MoW2N3 (P-62c) by vdW-DF (remark: doubtful: it includes the strain energy of another functional's geometry) → enthalpy of formation -0.30 eV per atom
RbZn2BO3H2 (R32), on the lattice of RbZn2BO3F2 by GGA-PBE (remark: doubtful: it relaxed to a cell whose proportions differ from the given one's by over 8%) → effective mass of electrons 0.69 m0
Na3BiO4 (Cmmm, No. 65), (001)-plane biaxial strain: -2.4% by HSE06@PBE → calculated bandgap 2.36 eV; vs expt.: unstrained Na3BiO4 (monoclinic, P2/c): band gap 2.61 eV (powder)
magnesium silicon nitride (P3m1, No. 156), (0001)-plane biaxial strain: +1% by GGA-PBE → unit cell dimension a 3.140 Å, lattice parameter c 5.283 Å, crystallographic density Dx 2.961 g/cm3, mean nearest-neighbor separation 1.801 Å, minimum distance from Si to its nearest neighbors 1.649 Å, first-shell Si bond distance (max.) 1.649 Å; vs expt.: unstrained MgSiN2 (Pna21): density 3.12 g/cm³ (X-ray density, X-ray powder diffraction)
beta′-TaRu, (110)-plane biaxial strain: +2% by GGA-PBEsol → perpendicular strain ε⊥ along the (110) normal -2.412 %
ordered In0.8Ga0.2P0.6As0.4 (R3m, No. 160), (0001)-plane biaxial strain: -1.2% by PBE+D3 → cell volume per atom 26.0 Å3/atom
2H-silicon carbide (P6_3mc, No. 186), wurtzite starting geometry by HSE → calculated direct band gap 5.035 eV; vs expt.: SiC (3C, F-43m): smallest direct gap 6.0 eV (298 K)
ordered Ga0.5In0.5N (R-3m, No. 166) by GGA-PBE → GH 56.64 GPa, Young's modulus (Voigt–Reuss–Hill average) 153.7 GPa, second-order elastic constant C11 272.3 GPa, second-order elastic constant C12 178.4 GPa, second-order elastic constant C13 80.96 GPa
Mo3Al (Immm, No. 71), [010]–[001] shear strain: +3% by r²SCAN → mean nearest-neighbor separation 2.658 Å, minimum distance from Al to its nearest neighbors 2.717 Å, first-shell Al bond distance (max.) 3.177 Å
hafnium silicate (Cmmm, No. 65), (001)-plane biaxial strain: +2.4%, cell clamped out of plane by HSE → calculated bandgap 3.30 eV; vs expt.: unstrained HfSiO4 (amorphous): band gap 6.0 eV
NbNiSi (F-43m, No. 216) by GGA-PBE → wavenumber of the lowest-lying optical phonon at the Brillouin zone centre (negative if imaginary) 251.0 cm^-1
Li3VS4 (P-43m, No. 215) by r²SCAN → Poisson's ratio (Hill) 0.276, longitudinal sound speed in the polycrystalline material 3.687 km/s, polycrystalline shear wave velocity 2.051 km/s, Debye temperature ΘD from the average sound velocity 229.2 K